{"formula": "Sc4RhPt2Pd", "sg": "R-3m", "xc": "HSE06", "DOS near EF (about ±0.4 eV) [states/eV per atom]": 0.450}
{"formula": "AlSiO3", "sg": "P-31m, #162", "case": "(10-10) surface, film thickness 12.3 Å", "xc": "r2SCAN", "E_vac − E_VBM [eV]": 6.10}
{"formula": "Ba4SiGe", "sg": "R-3m", "xc": "PET-MAD-S 1.6 (machine-learned potential)", "cell volume per atom [Å3/atom]": 42.5}
{"formula": "Pt3NiAl4", "sg": "P4/mmm, #123", "case": "neutral vacancy on the Pt sublattice (14-fold site), 32 atoms per supercell", "xc": "AM05", "DOS near EF (about ±0.4 eV) [states/eV per atom]": 0.361}
{"formula": "HfRhSi", "case": "(100)-cut slab, ca. 13 Å thick, outermost hafnium exchanged for titanium", "xc": "PBEsol", "DOS near EF (about ±0.2 eV) [states/eV per atom]": 0.717}
{"formula": "ordered Sn0.5Ge0.5Se0.5Te0.5", "sg": "Pm, #6", "case": "neutral Te-on-Sn antisite, 32 atoms per supercell", "xc": "PBEsol", "mean outward NN displacement Δr around the defect [Å]": 0.052, "largest atomic shift in the host crystal [Å]": 0.171}
{"formula": "wolframite-type scandium orthotantalate", "case": "Ir incorporated on the Ta sublattice, 12.5% Ir substitution", "xc": "PBEsol", "net spin magnetic moment per cell [Bohr magnetons]": 2, "maximum site-projected spin moment [Bohr magnetons]": 0.865}
{"formula": "Rh5Sn", "sg": "Cmmm, #65", "case": "neutral vacancy on the Rh sublattice (site 1 of 3), 36 atoms per supercell", "xc": "LDA", "DOS near EF (about ±0.4 eV) [states/eV per atom]": 1.276}
{"formula": "Y3Rh2NiIn3", "sg": "P31m", "case": "Sc substituting for Y, 1 in 9", "xc": "BEEF-vdW", "remark": "doubtful: it includes the strain energy of another functional's geometry", "ΔE_sub [eV]": 0.31}
{"formula": "Co4N (tetracobalt nitride)", "sg": "Pm-3m, #221", "experiment": "Co4N (Pm-3m): ordered moment = 1.75 μB (film, for Co, 17 K, polarised neutron reflectivity at 0.5 T)", "xc": "LDA", "DOS near EF (about ±0.4 eV) [states/eV per atom]": 1.339, "spin polarization P close to the Fermi level [%]": -65.27, "maximum site-projected spin moment [Bohr magnetons]": 1.865}
{"formula": "Mg4ScRh5", "sg": "P4/mmm, #123", "case": "(110) surface, film thickness 4.4 Å", "xc": "HSE06", "calculated band gap [eV]": 0.00}
{"formula": "Al2B5N7", "sg": "C2, #5", "case": "Sn incorporated on the Al sublattice, site fraction 1/6", "xc": "r2SCAN", "calculated largest gap near EF [eV]": 4.095, "calculated highest occupied to lowest unoccupied eigenvalue gap [eV]": 0.000}
{"formula": "Mn5Al8", "sg": "R3m, #160", "case": "Si incorporated on the Al sublattice (next to 8 Al and 3 Mn), site fraction 1/16", "xc": "PBEsol", "DOS near EF (about ±0.4 eV) [states/eV per atom]": 0.668, "spin polarization P close to the Fermi level [%]": -7.30, "net spin magnetic moment per cell [Bohr magnetons]": 1.395, "maximum site-projected spin moment [Bohr magnetons]": 0.761}
{"formula": "ordered MgAcGeI0.25Br0.75", "sg": "Pm, #6", "xc": "rev-vdW-DF2", "remark": "doubtful", "CBM effective mass [m0]": 0.52}
{"formula": "Rh6CuAl5", "sg": "Cmmm, #65", "xc": "SOGGA", "DOS near EF (about ±0.4 eV) [states/eV per atom]": 0.281}
{"formula": "TiBr2I", "sg": "Cmcm", "xc": "HSE06+D3(BJ)", "remark": "doubtful: the cell's symmetry or starting geometry may have kept it from a lower structure", "maximum site-projected spin moment [Bohr magnetons]": 0.216}
{"formula": "ordered In0.2Ga0.8As0.2Sb0.8", "sg": "R3m, #160", "case": "neutral As-on-Sb antisite (site 4 of 4), 30 atoms per supercell", "xc": "LDA", "DOS near EF (about ±0.4 eV) [states/eV per atom]": 0.064}
{"formula": "SrAg2Te2", "sg": "I4/mmm", "case": "(100) surface, 8.4 Å film", "xc": "HSE06", "EA [eV]": 3.36}
{"formula": "Cd5Zn2Se7", "sg": "R3m, #160", "xc": "HSE06", "formation enthalpy [eV atom⁻¹]": -0.78}
{"formula": "La2RhBi4", "sg": "P-4m2, #115", "xc": "HSEsol", "DOS near EF (about ±0.4 eV) [states/eV per atom]": 0.562}
{"formula": "Ca5Ag4Zn", "sg": "P4/mmm", "case": "(101) surface, 14.3 Å film", "xc": "LDA", "DOS near EF (about ±0.2 eV) [states/eV per atom]": 0.700}
{"formula": "Y4PtIn3", "sg": "P4/mmm, #123", "case": "(110) surface, film thickness 7.5 Å", "xc": "HSE06", "remark": "doubtful: it includes the strain energy of another functional's geometry", "surface energy γ [J m⁻²]": 0.97}
{"formula": "Ba3Cu3Si2", "sg": "R-3m, #166", "case": "neutral vacancy on the Ba sublattice (18-fold site), 32-atom cell, μi = μi(pure element)", "xc": "HSE06", "remark": "doubtful: it includes the strain energy of another functional's geometry", "energy of formation [eV]": 0.55}
{"formula": "Ru6ZnSi5", "sg": "C2/m, #12", "case": "neutral vacancy on the Si sublattice (site 2 of 3), 24-atom cell, μi = μi(pure element)", "xc": "BEEF-vdW", "remark": "doubtful: it includes the strain energy of another functional's geometry", "energy of formation [eV]": 2.54}